Calculated properties

An interstitial hydrogen atom in Ca-Pd-Bi compound Ca₃Pd₄Bi₈ (space group Pbam) was studied in r2SCAN+rVV10, where its binding energy of one added H atom equals -0.31 eV, its volume that one added H atom takes up equals 6.6 Å³ and its change of the cell's net moment with one H atom added equals 0.00 μB.

Within r2SCAN+rVV10, MgP₄O₆Cl₁₀ (space group P1̄) is found to have a net magnetic moment of 0.00 μB per atom.

Within DFT (r2SCAN), Sr₃(BO₃)₂ (space group R3̄c) is found to have a volume of 13.5 Å³ per atom. In the lab, Sr3(BO3)2 (R-3c) shows a volume of 13.48 Å³/atom (diffraction).

DyFe₂SiC (space group Cmcm) was studied in DFT (r2SCAN) (remark: 4f moments left out), where its largest atomic moment equals 1.83 μB, its magnetisation equals 0.00 T, its size of the spin polarisation at Fermi level equals 0.00 % and its lead of parallel spins over the best other order equals -115 meV per magnetic atom.

Cu6Cd3SnGe2S12 (space group I-42m) was studied in hybrid DFT (HSE06), where its theoretical band gap with spin-orbit coupling equals 1.39 eV.

Within DFT (r2SCAN), interstitial H in Pd14AgSn (space group P4/mmm) is found to have a binding energy of one added H atom of 0.18 eV, a volume that one added H atom takes up of 4.0 Å³ and a change of the cell's net moment with one H atom added of 0.00 μB.

Within r2SCAN+rVV10, AgCuCdSiTe₄ (space group I4̄) is found to have a volume of 29.2 Å³ per atom.

Within r2SCAN+rVV10, the platinum bismuth sulfide Pt₃Bi₄S₂ (space group P31m) is found to have a formation energy of -0.24 eV per atom.

the Ti-Co-Ni compound TiCoNi₂ (space group Cmcm) was studied in DFT (r2SCAN), where its net magnetic moment equals 0.25 μB per atom.

Within DFT (r2SCAN), Ca₄Zr₄Ge₇O₂₄(CO₄) (space group P1) is found to have a formation energy of -2.61 eV per atom.

the hafnium zirconium silicide Hf₃Zr₂Si₄ (space group P4₁2₁2) was studied in DFT (r2SCAN), where its formation energy equals -0.92 eV per atom.

Within r2SCAN+rVV10, the Ta-V-Ru compound Ta₂V₃Ru (space group P6₃/mmc) is found to have a volume of 14.9 Å³ per atom.